First-principles data

According to r2SCAN, tetragonal AlGa<sub>2</sub>InAs<sub>4</sub> (P-42m, no. 111) has a cell volume per atom of 24.1 A^3/atom.
According to HSE06, tetragonal GaMnGe (P4/nmm, no. 129) ([110]–[001] shear strain: +2.25%) has a frequency of the lowest Γ-point optical mode (negative values denote imaginary frequencies) of 81.34 cm-1.
According to PBEsol, tetragonal TaRb<sub>2</sub>SCl<sub>5</sub> (I4mm, no. 107) (remark: doubtful) has a harmonic mean of the directional hole effective masses of 1.614 m_e.
According to PBEsol, rhombohedral Zn<sub>6</sub>CdSe<sub>7</sub> (R3m, no. 160) has a cell volume per atom of 23.1 A^3/atom.
At the PBEsol level, trigonal WAlLuO<sub>6</sub> (P312, no. 149) shows a frequency of the lowest Γ-point optical mode (negative values denote imaginary frequencies) of 121.5 cm-1, an average high-frequency dielectric constant of 4.710, a zero-frequency electronic refractive index (directional average) of 2.170 and a linear birefringence (e-ray index minus o-ray index) of -0.096.
According to PBEsol, monoclinic Ir<sub>3</sub>Rb<sub>2</sub>CsS<sub>6</sub> (Cm, no. 8) ((001) in-plane biaxial strain of -2%) (remark: without LO-TO splitting) has a highest Γ-point phonon frequency of 384 cm-1.
At the PET-OMAD-S (machine-learned potential) level, Cu2HgSnSeSTe2 (P1) shows an arithmetic mean of the Voigt and Reuss shear moduli of 19.69 GPa, an E<sub>VRH</sub> of 52.84 GPa, a maximum zone-centre phonon frequency ω<sub>max</sub> of the modelled cell of 294.5 cm-1, an enthalpy of mixing ΔH<sub>mix</sub> from the C2 end members Cu<sub>2</sub>HgSnSe<sub>2</sub>Te<sub>2</sub> and Cu<sub>2</sub>HgSnS<sub>2</sub>Te<sub>2</sub> of -0.031 meV atom⁻¹, a Poisson's ratio ν<sub>H</sub> in the Hill approximation of 0.342 and a v<sub>L</sub> (polycrystal) of 3.535 km s⁻¹.
According to LDA, orthorhombic NiIrMo<sub>2</sub> (Pmmm, no. 47) has a N(E) within ~0.4 eV of E<sub>F</sub> of 0.788 states/eV per atom.
Experiment gives BiBaO3 (C2/m) a highest zone-centre phonon of 570 cm⁻¹ (monoclinic distorted perovskite, Raman scattering). At the PBEsol level, monoclinic BiBaO<sub>3</sub> (C2/m, no. 12) (remark: without LO-TO splitting) shows a highest Γ-point phonon frequency of 480 cm-1.
At the HSE06+D3(BJ) level, trigonal Ge<sub>3</sub>S<sub>4</sub>Se<sub>2</sub> (P3m1, no. 156) shows a calculated E<sub>g</sub> (direct) of 1.342 eV.
At the PBEsol level, trigonal SrMg<sub>2</sub>O<sub>3</sub> (P-3m1, no. 164) shows a C13 of 65.64 GPa, a C33 of 277.9 GPa, a C44 of 85.20 GPa, a Poisson's ratio ν<sub>H</sub> in the Hill approximation of 0.248, a v<sub>L</sub> (polycrystal) of 7.219 km s⁻¹ and a polycrystalline shear wave velocity of 4.178 km s⁻¹.
At the optB88-vdW level, L10 CuAu (P4/mmm, no. 123) shows a frequency of the lowest Γ-point optical mode (negative values denote imaginary frequencies) of 130.4 cm-1.
According to PBEsol, Cu3Zn5 (Cmmm) (on the lattice of Pt3Zn5) has an intrinsic resistivity at 300 K of 5.6 uOhm cm.
Experimentally, CuGaO2 (phase not stated) has an optical gap of 3.6 eV (direct absorption edge, at F and L points). According to HISS, 2H-CuGaO2 (P63/mmc) has a calculated VBM–CBM gap of 3.39 eV.
According to r2SCAN, orthorhombic Cd<sub>4</sub>BeSe<sub>3</sub>Te<sub>2</sub> (Imm2, no. 44) has a frequency of the lowest Γ-point optical mode (negative values denote imaginary frequencies) of 28.22 cm-1.
According to MACE-MPA-0 (machine-learned potential), Ba2PdAuP2 (P-6m2) (remark: without LO-TO splitting) has a highest Γ-point phonon frequency of 214 cm-1.
According to optPBE-vdW, rhombohedral SiSn (R-3m, no. 166) has a calculated VBM–CBM gap of 0.00 eV.
At the LC-ωPBE+SOC level, monoclinic ScInCu<sub>2</sub>O<sub>4</sub> (C2/m, no. 12) shows a calculated E<sub>g</sub> (direct) of 8.201 eV.
According to LAK, rhombohedral Mg<sub>3</sub>Ba<sub>3</sub>Sb<sub>2</sub>AsH<sub>3</sub> (R3, no. 146) has a cell volume per atom of 25.6 A^3/atom.
At the HSE06 level, tetragonal CuLaBaS<sub>4</sub> (I4mm, no. 107) shows a C33 of 114.9 GPa, a C44 of 35.40 GPa, a Poisson's ratio ν<sub>H</sub> in the Hill approximation of 0.382, a v<sub>L</sub> (polycrystal) of 4.368 km s⁻¹, a polycrystalline shear wave velocity of 1.908 km s⁻¹ and a Debye temperature Θ<sub>D</sub> from the average sound velocity of 227.9 K.
According to r2SCAN, orthorhombic BeSr<sub>2</sub>P<sub>2</sub> (Cmc2<sub>1</sub>, no. 36) (remark: without LO-TO splitting) has a highest Γ-point phonon frequency of 574 cm-1.
At the HSE06 level, hexagonal PtCo<sub>3</sub>Mo<sub>2</sub> (P-6m2, no. 187) shows a N(E) within ~0.2 eV of E<sub>F</sub> of 0.660 states/eV per atom, a spin polarization near the Fermi level of -17.70 % and a largest single-site spin moment (m<sub>max</sub>) of 2.139 Bohr magnetons.
According to LDA, rock-salt HfN (Fm-3m) (+2% biaxial strain in the (111) plane) has a N(E) within ~0.2 eV of E<sub>F</sub> of 0.292 states/eV per atom, a ⟨v<sub>F</sub>⟩ of 11.01 10⁵ m/s, a strain energy of 13.46 meV atom⁻¹ and an avg. in-plane stress (+ = tension) of 9.723 GPa.
According to PBEsol, TiRhSi (P63/mmc) has a frequency of the lowest Γ-point optical mode (negative values denote imaginary frequencies) of 108.5 cm-1, a ρ<sub>ph</sub>(300 K) in the ab plane of 41.68 uOhm cm, a phonon contribution to the c-axis resistivity at 300 K of 12.35 uOhm cm, an electron-phonon mass enhancement parameter λ of 0.638 and an electron mean free path at 300 K of 3.683 nm.